First-principles data

| Crystal | Space group | Case | Method | Remark | Calculated band gap E_g [eV] | experiment |
|---|---|---|---|---|---|---|
| Zn3BeO4 | I-42m | - | DD-RSH-CAM with spin-orbit coupling | - | 4.9 | - |
| Al5As9In4 | I-4m2, No. 119 | - | DD-r2SCANH with spin-orbit coupling | - | 1.7 | - |
| Al15As31Ga16Si2 | Cm, No. 8 | - | r2SCANh | - | 1.7 | - |
| CrMo7Te28W6 | P-6, No. 174 | - | HSE06 | - | 0.9 | - |
| Cd3Se2Te | P3m1, No. 156 | - | HSE06 | - | 0.8 | - |
| KS9 | P21 | - | HSE06 | - | 2.6 | - |
| YSc2Ru5Si | R-3m | - | r2SCAN | - | 0.0 | - |
| HfRu8Si7 | Pm-3m, No. 221 | - | r2SCAN | - | 0.0 | - |
| SmBN2 | R-3c | - | HSE06 | 4f levels left out | 3.4 | - |
| Fe4LaP12 | Im-3, No. 204 | - | r2SCAN | - | 0.0 | band gap = 0 eV (a metal, no gap) |
| YAG (Al5O12Y3) | - | - | HSE06 | - | 6.3 | band gap = 8.0 eV |
| Ra3Si2Te2 | P2/c, No. 13 | - | r2SCANh | - | 1.8 | - |
| CaCu2O2 | I41/amd, No. 141 | - | HSE06 | - | 2.7 | - |
| AlGeTe | R-3m | start: r²SCAN | GW (G0W0@r2SCAN) | - | 1.2 | - |
| Ba2HgSe2 | P4/nmm | start: r²SCAN | GW (G0W0@r2SCAN) | - | 1.4 | - |
| BiPbPt | P-62m, No. 189 | - | r2SCAN | - | 0.0 | - |
| CuHgZn2InS5 | P1 | - | HSE06 | - | 1.5 | - |
| Ge8HfSe24Si3 | P1, No. 1 | - | G0W0 with spin-orbit coupling | - | 2.5 | - |
| Al18AsN17 | I-42d, No. 122 | - | HSE06 | - | 3.2 | - |
| O3SbTl | R-3, No. 148 | - | HSE06 | - | 3.2 | - |
| NaSi2(AsO4)3 | R-3 | - | r2SCAN+rVV10 | - | 4.3 | - |
| MgAl2GeN4 | Pc | - | G0W0 with spin-orbit coupling | - | 5.2 | - |
| PtSc6Cl10 | P-1 | - | HSE06 | - | 1.2 | - |
| BaCaCs4H8 | P4/nmm, No. 129 | - | DD-r2SCANH with spin-orbit coupling | - | 3.3 | - |